PBEsol run on Pd4ZnPb in P-6m2 (remark: doubtful: it includes the strain energy of another functional's geometry) finished: formation energy per atom = -0.3 eV per atom
PET-OMat-S (machine-learned potential) run on L12 Pt₃Al finished: formation energy per atom = -0.7 eV per atom [observed: Pt3Al (P4/mbm): formation enthalpy -280 kJ/mol (quoted from the de Boer 1988 and Pretorius 1991 compilations)]
MACE-MPA-0 (machine-learned potential) run on ZrTi₃Si₈ (zirconium titanium silicide) in Pmm2 finished: formation energy per atom = -0.6 eV per atom
LDA run on InAlB₂N₄ in P3m1 finished: formation energy per atom = -0.7 eV per atom
PET-OMAD-S (machine-learned potential) run on In₃GaNSb₃ in Pmm2 finished: formation energy per atom = 0.1 eV per atom
SCAN run on SnMoS₄ (tin molybdenum sulfide) in P3m1 (remark: doubtful: it includes the strain energy of another functional's geometry) finished: formation energy per atom = -0.5 eV per atom
rVV10 run on TiMo3S8 in P-6m2 finished: formation energy per atom = -1.0 eV per atom
vdW-DF-cx run on InGaNSb in Cm finished: formation energy per atom = -0.1 eV per atom
PBEsol run on Ga₈P₃As₂Sb₃ in Pm (remark: doubtful: it includes the strain energy of another functional's geometry) finished: formation energy per atom = -0.2 eV per atom
MACE-MPA-0 (machine-learned potential) run on HfN in P-6m2 finished: formation energy per atom = -1.4 eV per atom [observed: HfN (cubic, Fm-3m): formation enthalpy -88.24 kcal/mol]
PBE run on Sc₃Ni₆Bi₂Sb₃ (scandium nickel bismuth antimonide) in Pmmn finished: formation energy per atom = -0.4 eV per atom
r2SCAN+D3(BJ)-ATM run on Ti₂NbTa₂Si₅ (titanium niobium tantalum silicide) in R3m finished: formation energy per atom = -0.3 eV per atom
r2SCAN run on GeSc₂Se₂Te₂ in I-4m2 finished: formation energy per atom = -1.1 eV per atom
PBEsol run on CoPtSi₄ (cobalt platinum silicide) in P4/mmm (remark: doubtful: it includes the strain energy of another functional's geometry) finished: formation energy per atom = -0.6 eV per atom
MACE-MPA-0+D3(BJ) (machine-learned potential) run on In₄TeSe₂S in P3m1 finished: formation energy per atom = -0.4 eV per atom
PBE run on Ga₃Al₂As₂Sb₃ in Imm2 (remark: doubtful: it includes the strain energy of another functional's geometry) finished: formation energy per atom = -0.2 eV per atom
PBE run on BaAl2TiO6 in R32 finished: formation energy per atom = -2.7 eV per atom
PET-OMat-S (machine-learned potential) run on Mn-Fe-Pt-Ni compound MnFe₂Pt₃Ni₆ in Pmm2 finished: formation energy per atom = -0.2 eV per atom
LDA run on KBiTi₂O₆ (potassium bismuth titanium oxide) in Amm2 (remark: doubtful: it includes the strain energy of another functional's geometry) finished: formation energy per atom = -2.7 eV per atom
LAK run on Mg₃Zn₃S₅Se in P3m1 (remark: doubtful: it includes the strain energy of another functional's geometry) finished: formation energy per atom = -1.4 eV per atom
r2SCAN+rVV10 run on Ti4SSe7 in P3m1 (remark: doubtful: it includes the strain energy of another functional's geometry) finished: formation energy per atom = -1.2 eV per atom
PBEsol run on CdS in R3m finished: formation energy per atom = -0.6 eV per atom [observed: CdS (P63mc): formation enthalpy -161.9 kJ/mol, or -0.839 eV/atom (single crystal, 298 K)]
LDA run on SnWO5 in I4mm (remark: doubtful: it includes the strain energy of another functional's geometry) finished: formation energy per atom = -2.0 eV per atom
MACE-MPA-0 (machine-learned potential) run on CaZrSi₂ (calcium zirconium silicide) in Amm2 finished: formation energy per atom = -0.6 eV per atom
r2SCAN+D3(BJ) run on HfTi₃Si₄ (hafnium titanium silicide) in Pmmm finished: formation energy per atom = -0.5 eV per atom
LDA run on TiGe (titanium germanide) in F-43m finished: formation energy per atom = 0.5 eV per atom
LDA run on PtMoSeTe₃ in P3m1 (remark: doubtful: it includes the strain energy of another functional's geometry) finished: formation energy per atom = -0.2 eV per atom
LDA run on PbCdO₂ (lead cadmium oxide) in C2/m finished: formation energy per atom = -1.1 eV per atom
PET-MAD-S 1.6+D3(BJ) (machine-learned potential) run on 2H-carborundum in P6₃mc, started as wurtzite finished: formation energy per atom = -0.4 eV per atom [observed: SiC (β, cubic, F-43m): formation enthalpy -65.3 kJ/mol (298 K)]
MACE-MPA-0 (machine-learned potential) run on GaAlP₂ (gallium aluminum phosphide) in Cm finished: formation energy per atom = -0.5 eV per atom
SCAN run on La2ScAlO6 in Fm-3m (remark: doubtful: it includes the strain energy of another functional's geometry) finished: formation energy per atom = -3.8 eV per atom
PBEsol run on InAl₂BP₄ in P3m1 finished: formation energy per atom = -0.2 eV per atom